Calculated properties

* HfZrSi4 in Amm2: DFT (PBEsol) (remark: doubtful: it includes the strain energy of another functional's geometry) ΔE_f -0.73 eV atom⁻¹
* InMg in P4/mmm, -2% (110) biaxial strain: PW91 density of states N(E) averaged over approximately E_F ± 0.2 eV 0.405 states/eV per atom, average v_F 12.62 10⁵ m/s
* zinc-blende AlP in F-43m: DFT-LDA lattice parameter along the a axis 5.443 angstrom, density 2.387 g/cm^3, average nearest-neighbor distance ⟨d_NN⟩ 2.357 angstrom [measured: a = 5.45 Å (300 K), density = 2.42 g/cm³ (zincblende, 298 K)]
* Sn3CGe2 in P3m1: DFT-LDA density 6.083 g/cm^3, average nearest-neighbor distance ⟨d_NN⟩ 2.393 angstrom, lattice parameter along the a axis 4.018 angstrom, unit-cell edge length c 10.03 angstrom, Sn-site bond distance averaged over the first neighbor shell 2.462 angstrom
* Mo2S2SeTe in P3m1, -1.2% (0001) biaxial strain: PBE+D3(BJ) lattice parameter along the a axis 3.220 angstrom, unit-cell edge length c 12.67 angstrom, density 6.753 g/cm^3, average nearest-neighbor distance ⟨d_NN⟩ 2.491 angstrom, minimum first-shell distance around Te 2.688 angstrom, distance from tellurium to the furthest atom in its first coordination sphere 2.688 angstrom
* SnGe in F-43m: GFN1-xTB (tight binding) K_0 65 GPa
* PbTiBa2O6 in Amm2: DFT (PBEsol) Hill-averaged shear modulus G_H 65.59 GPa, Young's modulus (Voigt–Reuss–Hill average) 164.5 GPa, Poisson's ratio (Hill) 0.254, longitudinal acoustic velocity (polycrystalline average) 5.249 km/s, polycrystalline shear wave velocity 3.014 km/s
* RuSmSi in P4/nmm: DFT (PBE) volume 20.5 Å3/atom [measured: volume = 19.50 Å³/atom (diffraction)]
* Co6WNb in P-6m2, +1.2% (0001) biaxial strain: AM05 density of states N(E) averaged over approximately E_F ± 0.2 eV 0.944 states/eV per atom
* Ni7Pt2Fe2Mn in Pmm2: DFT (PBE) ΔE_f -0.16 eV atom⁻¹
* GeSe2 in I-42d: DFT (PBE) volume 29.6 Å3/atom
* ZrWSi2 in Pmc21: DFT (PBEsol) (remark: doubtful: it includes the strain energy of another functional's geometry) ΔE_f -0.42 eV atom⁻¹
* NiCo2Mo2Si4 in P3m1, -1.5% (0001) biaxial strain: LAK calculated electronic band gap 0.00 eV
* cubic RuSrO3: DFT (PBE) (remark: not the ground state) net spin moment 0.41 μB/atom [measured: RuSrO3 (orthorhombic perovskite, Pnma): saturation moment per atom = 0.32 μB (single crystal, magnetization)]
* NbTa in Pm-3m: r2SCAN meta-GGA volume 18.1 Å3/atom
* Ti2CaBaO6 in P4/mmm, +1.5% biaxial strain parallel to (001), zero out-of-plane strain: rigid-ion Morse (force field) E(ε) − E(0) 6.265 meV/atom, mean in-plane stress (negative in compression) 5.273 GPa